Simulation summary

Q: What does MACE-MPA-0 (machine-learned potential) give for Zn$_4$MgS$_5$ (space group R3m, rhombohedral) (+1% biaxial strain in the (0001) plane)?
A: The strain-induced change in total energy is 1.720 meV per atom and the mean in-plane stress σ$_∥$ (positive = tensile) is 1.302 GPa.

Task: estimate the LDA result for AgW (space group Pm$\bar{3}$m, cubic) (at 4 GPa).
Answer: V/N 15.4 Å3/atom

Task: estimate the PBE result for KNaH$_2$S$_2$ (space group Pccm, orthorhombic) (on the lattice of NaAgH2S2).
Answer: average nearest-neighbor distance ⟨d$_{NN}$⟩ 1.826 Å and average of the 8 shortest interatomic distances from the K site 2.966 Å

Task: estimate the PBE result for AgCs$_3$S (space group P6$_3$/mmc, hexagonal) (remark: doubtful: it includes the strain energy of another functional's geometry).
Answer: formation energy from the elements -0.51 eV/atom

Task: estimate the PET-OMat-S (machine-learned potential) result for HfTi6N7 (space group I4/mmm).
Answer: bulk modulus 268 GPa

Task: estimate the HSE06@PBE result for PbAl2HfO6 (space group R32).
Answer: calculated minimum direct band gap 4.606 eV

Task: estimate the PBEsol result for La2NAs (space group P3m1).
Answer: calculated E$_{gap}$ 0.74 eV

Task: estimate the PBE+D3(BJ) result for ReSTe (space group P6$_3$mc, hexagonal).
Answer: density of states N(E) averaged over approximately E$_F$ ± 0.2 eV 0.771 states/eV per atom

Q: What does PBE give for NiCo$_2$Fe (space group P4mm, tetragonal) (on the lattice of FeCo2Pd)?
A: The density of states N(E) averaged over approximately E$_F$ ± 0.2 eV is 0.964 states/eV per atom, the mean Fermi velocity ⟨v$_F$⟩ is 3.069 10⁵ m/s, the near-E$_F$ spin polarization is -63.14 %, the max. atomic spin moment m$_s$ is 2.782 Bohr magnetons, the direction-averaged Drude plasma frequency is 5.986 eV and the intraband plasma frequency ω$_p$ (E ∥ ab) is 6.260 eV.

Q: What does r2SCAN give for Al4SeS3 (space group P-3m1) (P-3m1 order with 17% unlike pairs) (remark: doubtful: it includes the strain energy of another functional's geometry)?
A: The total-energy difference E − E(ordered P3m1) is 0.005 meV per atom.

Task: estimate the LAK result for TiZrHfN$_3$ (space group P3m1, trigonal) (+1% uniaxial strain along [0001], other dimensions held).
Answer: density of states N(E) averaged over approximately E$_F$ ± 0.2 eV 0.350 states/eV per atom

Q: What does PBEsol give for InGaSb2 (space group P3m1) (remark: without LO-TO splitting)?
A: The highest phonon wavenumber at q = 0 (without LO–TO splitting) is 206 cm^-1.

Task: estimate the PBE result for Fe$_3$CrTa$_2$ (space group Cmcm, orthorhombic).
Answer: max. atomic spin moment m$_s$ 0.620 Bohr magnetons

Task: estimate the MS2 result for CsCl (space group Pm$\bar{3}$m, cubic) (-1.5% biaxial strain in the (110) plane).
Answer: strain-induced change in total energy 2.643 meV per atom and mean in-plane stress σ$_∥$ (positive = tensile) -0.575 GPa

Task: estimate the HSE06@PBE result for AlN (space group F$\bar{4}$3m, cubic).
Answer: calculated minimum direct band gap 5.579 eV
In experiments on AlN (F-43m), the smallest direct gap is 5.93 eV (film, spectroscopic ellipsometry).

Task: estimate the SCAN result for FeNi (space group Pm-3m) (on the lattice of FePd).
Answer: calculated E$_{gap}$ 0.00 eV